compound & symmetry & system & theory & remark & result & observed \\
\hline
NbS & P-6m2 & (11-20) surface, 9.8 Å film & optB88-vdW & - & theoretical band-gap energy 0.00 eV & - \\
S-Al2CuMg & - & - & r2SCAN meta-GGA & - & N(E) within ~0.4 eV of EF 0.245 states/eV per atom & - \\
Ag2Pd & Immm & - & DFT (PBE) & - & formation energy per atom -0.05 eV atom⁻¹ & - \\
InNaF4 & R-3m & Cd atom occupying an In lattice site (CdIn), 1 in 4 & PW91 & doubtful: it includes the strain energy of another functional's geometry & energy of substitution 3.78 eV & - \\
perovskite KZnF3 & Pm-3m & neutral K vacancy, 35-atom cell & PBEsol0 & - & theoretical max. energy gap near EF 6.525 eV; theoretical energy separation between the highest filled and lowest empty states 0.000 eV & - \\
Al4GaInN6 & Cm & - & r2SCAN meta-GGA & - & average volume per atom 11.3 A^3/atom & - \\
GaCu2ScO4 (11-20) & P-3m1 & 7.7 Å film & MACE-MPA-0 (machine-learned potential) & - & γ_surf 0.91 J/m2 & - \\
Nb & - & - & DFT (PBE) & - & a-axis lattice constant 3.308 Å; ρ 8.525 g/cm³; ⟨dNN⟩ 2.865 Å; smallest interatomic separation 2.865 Å & a = 3.3 Å (body-centred cubic, 300 K, X-ray diffraction), density = 8.57 g/cm³ (cubic, 298 K) \\
Zr2PbBaO6 & Amm2 & neutral Ba self-interstitial (Ba_i), 30-atom cell & HSE06@PBE & - & theoretical max. energy gap near EF 1.998 eV; theoretical energy separation between the highest filled and lowest empty states 1.238 eV & - \\
Hf2ZrCN2 & Imm2 & (010) surface, 6.9 Å film & DFT (PBE) & - & ⟨dNN⟩ 2.224 Å; geometric slab thickness excluding atomic radii 4.696 Å; smallest interatomic separation 2.160 Å & - \\
Cd2Zn2Se3Te & Pmm2 & Sb substituting for Se (site 2 of 2), 1 in 12 & BLYP & - & theoretical max. energy gap near EF 0.422 eV; theoretical energy separation between the highest filled and lowest empty states 0.000 eV & - \\
Re2WS3Se3 & - & two-dimensional structure & HSE06 hybrid DFT & doubtful & electron affinity 4.15 eV & - \\
CuAl (11-20) & R-3m & 5.5 Å film & EAM (force field) & - & γ_surf 1.46 J/m2 & - \\
CrMo3N4 & P-3m1 & - & DFT (PBEsol) & - & N(E) within ~0.4 eV of EF 0.504 states/eV per atom & - \\
Nb3Ti7Si6 & P-62m & - & r2SCAN meta-GGA & - & a-axis lattice constant 7.485 Å; lattice constant c 5.103 Å & - \\
Zn6S5Se & P3m1 & Br atom occupying a S lattice site (BrS) (site 5 of 5), 1 in 20 & DFT-LDA & doubtful: it includes the strain energy of another functional's geometry & energy of substitution 1.88 eV & - \\
GaInO3 II (10-10) & - & 8.6 Å film & HSE06@PBE & - & theoretical band-gap energy 2.69 eV & bulk GaInO3 (β-Ga2O3 type, C2/m): band gap = 3.3 eV (approximate) \\
In2SbBi (11-20) & R3m & 9.5 Å film & PW91 & doubtful: it includes the strain energy of another functional's geometry & γ_surf 0.33 J/m2 & - \\
SnSi2Ge3 & Imm2 & - & PET-OMAD-S (machine-learned potential) & - & average volume per atom 23.4 A^3/atom & - \\
MoSeTe & R3m & two-dimensional structure, 3 layers & r2SCAN meta-GGA & doubtful & ionization potential 3.48 eV & - \\
A15 OsMo3 & - & - & DFT (PBE) & - & N(E) within ~0.4 eV of EF 0.936 states/eV per atom & - \\
LiNbO3-type TaLiO3 (11-20) & - & 10.3 Å film & DFT (PBE) & - & ionization potential 6.79 eV & - \\
α-Zr & P6_3/mmc & neutral Zr self-interstitial (Zr_i), 36-atom cell & DFT (PBE) & - & N(E) within ~0.4 eV of EF 1.120 states/eV per atom & - \\
stishovite (SiO2) & - & (101) slab, 9.0 Å film & PBE+D4 & - & theoretical min. direct gap 3.853 eV & bulk SiO2 (P42/mnm): optical gap = 8.75 eV (single crystal, 290 K, optical absorption threshold) \\